C6H8K2O8 (space group P21/c) was studied in r²SCAN+rVV10, where its cell volume per atom equals 9 A^3/atom. Measurements on it find a volume of 9.80 Å³/atom (297 K, diffraction).
orthorhombic Ta2NiRh5 (space group Pbam, #55) was studied in r2SCAN meta-GGA, where its cell volume per atom equals 14 A^3/atom.
monoclinic Cu2NiTe3 (space group P21/m, #11) was studied in r²SCAN+rVV10, where its cell volume per atom equals 21 A^3/atom.
Within r2SCAN meta-GGA, monoclinic Ba6NiAg2 (space group P21/c, #14) is found to have a cell volume per atom of 44 A^3/atom.
Within r2SCAN meta-GGA, Ac2GeMoO8 (space group I-4) is found to have a cell volume per atom of 15 A^3/atom.
orthorhombic Y2NiRuZn (space group Imm2, #44) was studied in r2SCAN meta-GGA, where its cell volume per atom equals 19 A^3/atom.
Within r2SCAN meta-GGA, monoclinic Na3Pd3RhO8 (space group C2/m, #12) is found to have a cell volume per atom of 12 A^3/atom.
tetragonal La2CuZn (space group P4/mmm, #123) was studied in r2SCAN meta-GGA, where its cell volume per atom equals 25 A^3/atom.